Computed values

Zn2GeO4 in R-3, #148 was studied in r²SCAN, where its volume equals 13 Å³/atom. Experiment gives it a volume of 13.41 Å³/atom (diffraction). Mg3SrSiN4 in I4_1/a, #88 (r2SCAN-optimized structure) was studied in HLE17, where its computed least direct gap equals 3.45 eV.